Computed values

Formula & Symmetry & System & Method & Remark & Result & observed \\
\hline
CuIn3P2Se2 & P-4m2, tetragonal & - & DFT (PBEsol) & - & mean atomic volume 25 Å³/atom & - \\
W2Mo2Si7Ge & I4mm & at 4.5 GPa & hybrid DFT (HSE06) & - & calculated band gap Eg 0.0 eV & - \\
lanthanum rhodium phosphide (LaRhP) & I41md, tetragonal & uniaxial strain ε = -0.8% along [110] & HISS+SOC & - & calculated band gap Eg 0.0 eV & unstrained LaRhP (I41md): band gap 0 eV (a metal, no gap) \\
In2Ga2As3Sb & P3m1 & -0.8% uniaxial strain along [1-100] & r2SCAN+D3(BJ)+SOC & - & calculated band gap Eg 0.0 eV & - \\
VPt2Se4Te2 & C2/m, monoclinic & - & PBEsol+DMFT & - & maximum dynamically screened moment of a d shell in the paramagnetic state 1.953 Bohr magnetons; largest instantaneous d-electron local moment 2.436 Bohr magnetons; quasiparticle mass enhancement factor m*/mb 3.107 & - \\
SrCaZnAs2 & Cmc21 & +1.6% biaxial strain in the (100) plane & DFT (PBEsol) & - & strain energy 3.313 meV/atom; average in-plane normal stress (+ tensile, − compressive) 1.344 GPa & - \\
Cd3Hg2SeTe4 & R3m, rhombohedral & - & DFT (LDA) & - & mean atomic volume 31 Å³/atom & - \\
titanium selenide (Ti2Se3) & R-3c, rhombohedral & ε_biax = +1% in the (0001) plane & DFT (PBEsol) & without LO-TO splitting & ω_max(Γ) 309 cm^-1 & - \\
zinc-blende SiGe & F-43m & +2.4% uniaxial strain along [001] & hybrid DFT (HSE06) & without LO-TO splitting & ω_max(Γ) 419 cm^-1 & Si0.5Ge0.5 (diamond-type random alloy, Fd-3m): highest zone-centre phonon 490 cm⁻¹ (film, 300 K, Raman scattering) \\
lanthanum gallium oxide (La4Ga2O) & I4/mmm, tetragonal & - & hybrid DFT (HSE06) & - & B0 60 GPa & - \\
intermetallic SrZn2 & P6/mmm, hexagonal & - & DFT (LDA) & - & heat of formation -0.2 eV atom⁻¹ & - \\
Zr2InB2 & Cmmm & - & r2SCAN+SOC & - & mean density of states in a window of roughly ±0.2 eV centred on EF 0.323 states/eV per atom & - \\
Hg4S3Se & I4/mmm, tetragonal & - & DFT (PBEsol) & without LO-TO splitting & ω_max(Γ) 242 cm^-1 & - \\
HfPdSi & Pnma & - & DFT (r2SCAN) & - & G_Hill 102.1 GPa; Young's modulus (Voigt–Reuss–Hill average) 258.4 GPa; VRH Poisson's ratio 0.265; longitudinal acoustic velocity (polycrystalline average) 5.429 km/s; transverse acoustic velocity vT in polycrystalline form 3.070 km/s; Debye temperature ΘD from the average sound velocity 403.5 K & - \\
monoclinic Ba2BiTaO6 & - & - & hybrid DFT (HSE06) & - & calculated minimum direct band gap 3.599 eV & Ba2BiTaO6 (R-3): band gap 3.2 eV (film, 40 nm, optical absorption) \\
TaOsRh2 & P4/mmm & - & MACE-MPA-0 (machine-learned potential) & - & B0 302 GPa & - \\